Simulation summary

crystal & space group & system & theory & remark & result & expt. \\
\hline
ordered ZnS0.6Se0.4 & R3m & under uniaxial strain of +1% in the [1-100] direction & Stillinger-Weber (force field) & - & cell volume per atom 21.1 Å³/atom & - \\
Al4P3As & Amm2 & +2.4% uniaxial strain along [010] & PET-OMAD-S+D3(BJ) (machine-learned potential) & - & cell volume per atom 20.7 Å³/atom & - \\
Hf2CaPbO6 & P4/mmm & - & PBE & - & crystal density 8.205 g/cm^3; average nearest-neighbor distance 2.237 Å; cell length a 5.853 Å; length of lattice vector c 4.137 Å; average distance from the Pb site to its 12 nearest neighbors 2.947 Å & - \\
Mo6SbTe8 & R-3 & - & PBEsol & - & D(E) averaged from about 0.4 eV below to about 0.4 eV above EF 0.443 states/eV per atom & - \\
KCaVO4 & Cmcm & - & r2SCAN & - & largest atomic spin magnetic moment 0.000 μB & - \\
NbAs2O6 & Pbca & - & PBEsol & - & crystal density 4.703 g/cm^3; average nearest-neighbor distance 1.835 Å; cell length a 5.111 Å; b-axis length 5.775 Å; length of lattice vector c 16.21 Å; average distance from the As site to its 7 nearest neighbors 2.374 Å & - \\
SnReS2Se2 & P3m1 & - & PBE & - & D(E) averaged from about 0.4 eV below to about 0.4 eV above EF 0.435 states/eV per atom & - \\
PbSrBa2O & P4/mmm & biaxially strained by +1.2% in the (001) plane & PBE & - & average in-plane normal stress (+ tensile, − compressive) 0.623 GPa & - \\
RuO4 & C2/c & biaxially strained by -1.5% in the (100) plane & r2SCAN+D3(BJ) & - & energy relative to the unstrained structure 1.223 meV atom⁻¹; average in-plane normal stress (+ tensile, − compressive) -0.582 GPa & - \\
ordered Sb2S0.5Te2.5 & Pm & - & PBE+D3(BJ) & - & min. S–1NN distance 2.627 Å; longest center-to-vertex distance in the S coordination polyhedron 2.745 Å & - \\
CSi7 & R3m & - & PBEsol & - & E_form 0.23 eV atom⁻¹ & - \\
BiMnNa & P4/nmm & biaxially strained by -0.75% in the (110) plane & r2SCAN & doubtful: the result may have an error that comes from the set-up or the analysis & average electron effective mass 0.99 m_e & - \\
B2 AgMg & Pm-3m & - & PW91 & - & D(E) averaged from about 0.2 eV below to about 0.2 eV above EF 0.287 states/eV per atom; average vF 12.64 10⁵ m/s & - \\
MgO & - & - & PET-MAD-S 1.6 (machine-learned potential) & - & cell volume per atom 9.3 Å³/atom & volume = 9.34 Å³/atom (diffraction) \\
NiPd3Co3Fe7 & P4mm & biaxially strained by +2.4% in the (001) plane & PBE & - & magnetic moment per atom 1.92 Bohr magnetons per atom & - \\
NaCl-type BaTe & - & - & GW (G0W0 from PBE) & - & computed direct band gap 2.965 eV & - \\